rhombohedral Eu3 Sn1 Te5 Zn1 [R3m, No. 160] was studied in PBEsol, where its energy of formation equals -1.06 eV/atom. Within PET-MAD-S 1.6 (machine-learned potential), monoclinic Ir1 Ti5 [C2/m, No. 12] is found to have an energy of formation of -0.41 eV/atom. Within LDA, rhombohedral Br2 K1 Tl1 [R-3m, No. 166] is found to have an energy of formation of -1.47 eV/atom. tetragonal Na1 S2 Tl3 [P-4m2, No. 115] was studied in PBEsol, where its energy of formation equals -0.37 eV/atom. Within r²SCAN+rVV10, hexagonal Co1 Mn5 [P-62m, No. 189] is found to have an energy of formation of 0.42 eV/atom. orthorhombic Ag1 Al4 Ir1 Pt2 [Pmmm, No. 47] was studied in r2SCAN, where its energy of formation equals -0.75 eV/atom. Within r²SCAN+rVV10, trigonal Co1 Cu1 H6 K2 [P-3m1, No. 164] (remark: doubtful: it includes the strain energy of another functional's geometry) is found to have an energy of formation of -0.25 eV/atom. Within HSE06+D3(BJ), orthorhombic Re1 S6 Se2 Ta3 [Imm2, No. 44] (remark: doubtful: it includes the strain energy of another functional's geometry) is found to have an energy of formation of -1.08 eV/atom. hexagonal Ir6 Mn1 Ti1 [P-6m2, No. 187] was studied in PBEsol, where its energy of formation equals -0.42 eV/atom. monoclinic Cu1 Ni2 Te6 [C2/m, No. 12] was studied in r²SCAN+rVV10, where its energy of formation equals -0.16 eV/atom. C10H18Br2N4Te2Sn [P-1] was studied in GAM (remark: doubtful: it includes the strain energy of another functional's geometry), where its energy of formation equals -0.16 eV/atom. cubic Ge1 O4 Si1 [F-43m, No. 216] was studied in r2SCAN, where its energy of formation equals -2.30 eV/atom. Within PBEsol, monoclinic C1 In3 N1 P2 Si1 [Pm, No. 6] is found to have an energy of formation of 0.13 eV/atom. Within r2SCAN, monoclinic As1 Br1 Cd3 Cl2 [Pm, No. 6] (remark: doubtful: it includes the strain energy of another functional's geometry) is found to have an energy of formation of -0.85 eV/atom. tetragonal O4 Pb1 Sr2 [I4/mmm, No. 139] was studied in PBEsol, where its energy of formation equals -2.07 eV/atom. Experimentally, O4 Pb1 Sr2 (Pbam) has a formation enthalpy of -1565 kJ/mol (powder, 298.15 K, isoperibol solution calorimetry in 6M HCl). orthorhombic Cr3 Cu1 [Cmmm, No. 65] was studied in PBEsol, where its energy of formation equals 0.16 eV/atom. tetragonal Co1 Ir2 W1 [P4/mmm, No. 123] was studied in RPA@r²SCAN, where its energy of formation equals -0.16 eV/atom. rhombohedral La2 S1 Te1 [R-3m, No. 166] was studied in PET-OMat-S (machine-learned potential), where its energy of formation equals -1.88 eV/atom. tetragonal Ge1 S8 Si3 [I-42m, No. 121] was studied in rev-vdW-DF2, where its energy of formation equals -0.63 eV/atom. Within LDA, hexagonal Nb1 O1 [P-6m2, No. 187] (remark: doubtful: it includes the strain energy of another functional's geometry) is found to have an energy of formation of -1.90 eV/atom. Experiment gives Nb1 O1 (Pm-3m) a formation enthalpy of -412 kJ/mol (298 K). tetragonal Cu1 In4 Y5 [P4/mmm, No. 123] was studied in OFR2 (remark: doubtful: it includes the strain energy of another functional's geometry), where its energy of formation equals -0.51 eV/atom. Within PET-MAD-S 1.6 (machine-learned potential), Pb2CdS2Se [C2/m] is found to have an energy of formation of -0.69 eV/atom. rhombohedral Au1 Fe1 [R-3m, No. 166] (magnetic ordering: ferromagnetic) was studied in LDA (remark: doubtful: it includes the strain energy of another functional's geometry), where its energy of formation equals 0.32 eV/atom. Within optB86b-vdW, Sr6CTeCl6 [P4/mmm] is found to have an energy of formation of -1.88 eV/atom. Within AM05, InSnBi [Pnma] (remark: doubtful: it includes the strain energy of another functional's geometry) is found to have an energy of formation of 0.04 eV/atom. Within MACE-MPA-0 (machine-learned potential), cubic Ge1 O1 Pb3 [Pm-3m, No. 221] is found to have an energy of formation of -0.25 eV/atom. hexagonal C1 V1 [P63/mmc, No. 194] (starting model isostructural with NiAs) was studied in PBEsol, where its energy of formation equals -0.25 eV/atom. Experiment gives C1 V1 (Fm-3m) a formation enthalpy of -101 kJ/mol (298 K). Within HSE06, rhombohedral Cd5 Hg1 S1 Se5 [R3, No. 146] is found to have an energy of formation of -0.67 eV/atom. Within LAK, tetragonal As4 Au3 Ca2 [P4mm, No. 99] (remark: doubtful: it includes the strain energy of another functional's geometry) is found to have an energy of formation of -0.34 eV/atom. HgCdSeTe [P-4m2] was studied in PBEsol, where its energy of formation equals -0.31 eV/atom. triclinic Ba1 O12 Sc2 Te4 [P-1, No. 2] was studied in HSE06, where its energy of formation equals -2.04 eV/atom. trigonal Ba6 Ir1 O1 [P-31m, No. 162] was studied in r2SCAN, where its energy of formation equals -0.74 eV/atom.